According to MACE-MPA-0 (machine-learned potential), NbCrCSi (R3m) has a bulk elastic modulus of 165 GPa.
At the PBEsol0 level, Al₂GaN₃ (P3m1) shows a theoretical lowest direct band-gap energy E_dir of 4.781 eV. When Al2GaN3 (alloy, P63mc) is measured, the band gap is 4.87 eV (film, optical transmittance and reflectance).
According to DFT (LDA), tungsten disulphide (WS₂) (P6₃/mmc) ((0001) in-plane biaxial strain of -1.2%) (remark: without LO-TO splitting) has a highest phonon wavenumber at q = 0 (without LO–TO splitting) of 449 1/cm. As measured, WS2 (P63/mmc) has a highest zone-centre phonon of 438 cm⁻¹ (at 300 K, by infrared reflectance, on a pressed pellet).
According to DFT-PBEsol, Zn₄LaLiGe₄ (P4mm) has an enthalpy of formation of -0.3 eV/atom.
At the DFT-PBE level, KSbO3 (R-3) (+6.75% shear strain between [0001] and [11-20]) shows an effective mass of electrons of 0.45 m_0.
According to DFT-PBE, Ca2PbF6 (P-3m1) (-0.5% biaxial strain in the (11-20) plane) has a volume of 15 A^3/atom.
According to PBE+U, Li2Eu2Fe15 (R-3m) has an enthalpy of formation of 0.2 eV/atom.
According to DFT-PBE, Pb2ZrTiO6 (P4/mmm) has a minimum optical phonon frequency ω_min at the Γ point (imaginary modes negative) of -234.7 1/cm and a direction-averaged optical dielectric constant of 7.492. When PbZr0.5Ti0.5O3 (perovskite, P4mm) is measured, the electronic permittivity is 5.64 (film, spectroscopic ellipsometry).
According to PBEsol+D3(BJ), PbRbI₂Br (Pmmm) has a volume of 41 A^3/atom.
According to DFT-PBE, CrTiN₂ (P3m1) has a volume of 11 A^3/atom.
According to DFT-PBE, CeB2C2 (P4/mbm) (remark: doubtful) has a DOS near E_F (about ±0.2 eV) of 0.884 states/eV per atom.
At the DFT-PBE level, NaCuH2O2 (C2) shows a hole conductivity effective mass (directional harmonic mean) of 2.829 m_0.
According to DFT-PBE, Nb₂ScLaO₈ (C2) (in the unit cell of LaYNb₂O₈) (remark: doubtful) has a hole conductivity effective mass (directional harmonic mean) of 1.786 m_0.
According to revPBE, InGa4AlN6 (P3m1) (-1% uniaxial strain along [0001]) has an effective mass of electrons of 0.18 m_0.
At the PBE+D3(BJ) level, BiSbSeTe2 (P21/m) (+1.2% uniaxial strain along [100]) shows a strain energy E_s of 0.744 meV atom⁻¹ and a uniaxial tensile stress (negative in compression) of 0.654 GPa.
At the SevenNet-0 (machine-learned potential) level, NbTaAs₂P₂ (Cm) (+3% strain along [001], no Poisson relaxation) shows a strain energy E_s of 9.235 meV atom⁻¹ and a uniaxial tensile stress (negative in compression) of 5.566 GPa.